With DFT (LDA), we obtain for the (010) surface plane of Pt2NiCd (C2/m, no. 12) (5.5 Å film) an electron work function of 5.04 eV.
With DFT (LDA), we obtain for the (110) surface plane of ordered NiGe0.5Si0.5 (Pmm2, no. 25) (4.5 Å film) (remark: doubtful: it includes the strain energy of another functional's geometry) a γ_surf of 1.23 J/m^2.
Calculations on the (10-10) surface plane of wurtzite BeO (4.7 Å film) with DFT (LDA) (remark: doubtful: it includes the strain energy of another functional's geometry) yield a γ_surf of 1.45 J/m^2.
Calculations on a sheet of Sn2SSe (Pmc21) (2 layers) with DFT (LDA) yield a computed lowest direct bandgap of 1.055 eV.
Calculations on Na2PdC2 (P-3m1, no. 164) with GLLB-SC yield a computed energy gap of 2.41 eV. When Na2PdC2 (P-3m1) is measured, the smallest direct gap is 2.09 eV (powder, diffuse reflectance).
With PET-OMat-S (machine-learned potential), we obtain for Ga2AlAs2N (Pm, no. 6) a polycrystalline longitudinal elastic wave velocity v_l of 5.438 km s⁻¹, a polycrystalline transverse sound velocity of 3.113 km s⁻¹ and a θ_D from the mean sound velocity of 387.6 K.
Calculations on the (110) surface plane of fluorite-type SrCl2 (22.0 Å film) with DFT-r2SCAN yield a γ_surf of 0.33 J/m^2.
Calculations on zincblende BP (F-43m, no. 216) with vdW-DF-C09 yield an average volume per atom of 11.9 Å3/atom. In experiments on it, the volume is 11.68 Å³/atom (diffraction).